compound; symmetry; system; measured; functional; remark; result
MgRhCo2C; P4/mmm; +2.25% biaxial strain in the (001) plane; -; DFT-r2SCAN; -; magnetic moment 0.5 μB per atom
CrIrPd6; P4/mmm, no. 123; -; -; DFT (LDA); -; magnetic moment 0.2 μB per atom
AlB2-type ZrB2; P6/mmm, no. 191; -2% uniaxial strain along [0001]; unstrained ZrB2 (P6/mmm): volume = 10.18 Å³/atom (diffraction); SevenNet-l3i5 (machine-learned potential); -; volume 10 Å³ per atom
Cs2MnBr4; I4/mmm; on the lattice of Cs2MnCl4; -; DFT-PBEsol; -; calculated band gap 0.0 eV
RhBiSe; P213, no. 198; +3% biaxial strain in the (111) plane, other dimensions held; -; DFT-HSE06; -; "mean distance to the nearest neighbour 2.633 Å; shortest distance from Se to its first shell of neighbours 2.580 Å; longest distance from Se to its first shell of neighbours 2.771 Å"
Co2Ag3Cu3; Amm2, no. 38; +3% shear strain between [010] and [001]; -; DFT-r2SCAN; -; magnetic moment 0.4 μB per atom
KAg2PO4; I-42m, no. 121; -; -; LAK; -; electron effective mass 0.43 electron masses
Au3Ag2Zn; Cmmm; -; -; DFT-r2SCAN; -; "lattice constant a 4.128 Å; density 14.31 g/cm³; mean distance to the nearest neighbour 2.801 Å; shortest distance from Ag to its first shell of neighbours 2.803 Å; longest distance from Ag to its first shell of neighbours 2.989 Å"
Pb5CdS3Te3; P3m1; -; -; DFT-r2SCAN; -; calculated band gap 0.6 eV
HgMg4Se2Te3; R3m; -0.8% uniaxial strain along [11-20]; -; AM05; -; hole mass (harmonic mean over directions) 0.282 m_e
Ru4CuPt3Al8; I4/mmm; -; -; PET-OMat-S (machine-learned potential); -; "elastic constant C44 108.5 GPa; Poisson's ratio (Hill average) 0.282; longitudinal speed of sound in a polycrystal 5.653 km/s; transverse speed of sound in a polycrystal 3.114 km/s; elastic Debye temperature 431.0 K"
Sc2TiVO6; R3, no. 146; -; -; MACE-MPA-0 (machine-learned potential); not the ground state; volume 11 Å³ per atom
Cs2Cu2Cd2Se3S; Cm; -; -; mBJ; -; calculated band gap 2.3 eV
Mg6TiSe8; Fm-3m; -; -; DFT-HSE06; -; "onset of strong absorption (10 per μm) 2.129 eV; reflectance at 589 nm 28.22 %; refractive index at 589 nm 3.212; extinction coefficient at 589 nm 0.398; refractive index at 193 nm 2.985; extinction coefficient at 193 nm 1.899"
Y2MnZn4Ga3; P-4m2, no. 115; -; -; DFT-PBEsol; without LO-TO splitting; highest zone-center phonon 263 cm⁻¹
SrO6Br2; C2/c, no. 15; -; -; DFT-r2SCAN; -; calculated band gap 4.7 eV